{"compound": "ScGa3Al4N8", "space_group": "P3m1", "method": "rSCAN", "remark": "doubtful: it includes the strain energy of another functional's geometry", "formation energy [eV per atom]": -1.2}
{"compound": "CdZn3S4", "space_group": "R3m", "system": "at 3 GPa", "method": "r²SCAN+D3(BJ)-ATM", "mean electronic relative permittivity": 5.465, "long-wavelength refractive index (mean over directions)": 2.338, "birefringence (extraordinary less ordinary index)": 0.046}
{"compound": "Ti5In3", "space_group": "Cmmm, no. 65", "method": "PET-OMat-S (machine-learned potential)", "shear modulus (Hill average) [GPa]": 34.52, "Young's modulus (Hill average) [GPa]": 92.16, "Poisson's ratio (Hill average)": 0.335, "longitudinal speed of sound in a polycrystal [km/s]": 4.641, "transverse speed of sound in a polycrystal [km/s]": 2.313, "elastic Debye temperature [K]": 290.7}
{"compound": "Pb3CdSnS5", "space_group": "R3m, no. 160", "system": "-1% uniaxial strain along [0001]", "method": "PET-OMat-S (machine-learned potential)", "remark": "without LO-TO splitting", "highest zone-center phonon frequency [cm⁻¹]": 239}
{"compound": "NaO3", "space_group": "P2_1, no. 4", "system": "+0.5% uniaxial strain along [001]", "method": "r2SCAN", "lattice constant a [Å]": 4.338, "lattice constant b [Å]": 4.073, "lattice constant c [Å]": 6.167, "density [g/cm³]": 2.272, "mean distance to the nearest neighbour [Å]": 1.599, "shortest distance from O to its first shell of neighbours [Å]": 1.340}
{"compound": "Cd2HgS2Te", "space_group": "Imm2", "system": "+3% biaxial strain in the (010) plane", "method": "HSE06", "longest distance from Hg to its first shell of neighbours [Å]": 2.825, "strain normal to the (010) plane [%]": -2.546}
{"compound": "Sr2AgAu4Sb3", "space_group": "P-4m2, no. 115", "method": "PET-MAD-S 1.6 (machine-learned potential)", "volume [Å³ per atom]": 25}
{"compound": "monoclinic NbTe2", "space_group": "C2/m", "method": "PBEsol+DMFT", "calculated band gap [eV]": 0.0, "experimental value": "band gap = 0 eV (a metal, no gap)"}
{"compound": "SrLaAg2Pb2", "space_group": "P-3m1", "method": "r2SCAN", "density [g/cm³]": 8.268, "mean distance to the nearest neighbour [Å]": 3.064, "lattice constant a [Å]": 4.943, "lattice constant c [Å]": 8.131, "mean distance from the Pb site to its 3 nearest neighbours [Å]": 2.855}
{"compound": "Ta2NbAu6Ga3", "space_group": "Cmmm, no. 65", "method": "HSE03", "calculated band gap [eV]": 0.0}
{"compound": "beta-GaSe", "space_group": "P6_3/mmc, no. 194", "system": "at 1 GPa", "method": "GW (G0W0@HSE06)", "calculated smallest direct gap [eV]": 2.441, "experimental value": "GaSe (P63/mmc) at ambient pressure: smallest direct gap = 1.97 eV (powder, diffuse reflectance)"}
{"compound": "YNbO4", "space_group": "P2/c, no. 13", "system": "at 7.5 GPa", "method": "r2SCAN", "remark": "without LO-TO splitting", "highest zone-center phonon frequency [cm⁻¹]": 823, "experimental value": "YNbO4 (M fergusonite (monoclinic), C2/c) at ambient pressure: highest zone-centre phonon = 815 cm⁻¹ (powder, Raman-active modes only, Raman spectroscopy)"}